DFT results

| formula | symmetry | system | theory | remark | volume [Å³ per atom] | experimental value |
|---|---|---|---|---|---|---|
| Ta6AgAu3 | Amm2 | - | HSE06 | - | 17.5 | - |
| V3CoIr2 | C2/m | - | HSE06 | - | 12.8 | - |
| Tl3NbO4 | Imm2 | - | PBEsol | - | 20.8 | - |
| Fe | Fm-3m | - | LDA | doubtful | 9.6 | volume 11.58 Å³/atom (diffraction) |
| Pb3GeS3Se | Pmmm | - | r2SCAN | - | 25.7 | - |
| ordered Sn0.6Si0.4 | R3m | - | r2SCAN | - | 28.7 | - |
| chalcopyrite CuBS2 | - | - | LDA | - | 13.5 | - |
| CuPt4 | I4/m | - | r2SCAN | - | 14.6 | - |
| NbRuIrCo | Pmmm | +1.6% biaxial strain in the (001) plane | HSE03+SOC | - | 13.8 | - |
| LaEr2In | P4/mmm | - | PBEsol | doubtful: the run may have ended in a false, metastable or unconverged electronic or spin state | 29.9 | - |
| SrPd2As2 | I4/mmm | - | HSE06 | - | 19.7 | - |
| VMo | Cmm2 | - | r2SCAN | - | 14.4 | - |
| Hf3NbRu2Zn2 | I4mm | - | PET-OMAD-S (machine-learned potential) | - | 16.7 | - |
| RbK4AuSb2 | R-3m | - | PBEsol+D4+SOC | - | 35.4 | - |
| Pb2GaNbO6 | I4/m | - | LDA | - | 12.1 | - |
| IrIn | Pm-3m | - | PBEsol | - | 16.6 | - |
| Cs3RbAu2As2 | Pm | - | r²SCAN+SOC | - | 36.1 | - |
| RuPt | Pm-3m | - | r²SCAN+SOC | - | 14.8 | - |
| Hf3ZrSn2C2 | P3m1 | - | PBEsol | - | 17.1 | - |
| Cd2HgIn3Sb3S3 | Cm | - | PET-OMAD-S+D3(BJ) (machine-learned potential) | - | 28.8 | - |
| CsRbV2N4 | F-43m | -1% uniaxial strain along [110] | LDA | - | 17.2 | - |
| LaRuSn3 | I4mm | - | PET-OMAD-S (machine-learned potential) | - | 24.5 | LaRuSn3 (Pm-3n): volume 23.34 Å³/atom (diffraction) |
| Na2Al2Po3Te | Fmm2 | - | PBEsol | - | 29.7 | - |
| MgZnZr6O2 | Fm-3m | - | r2SCAN | - | 17.7 | - |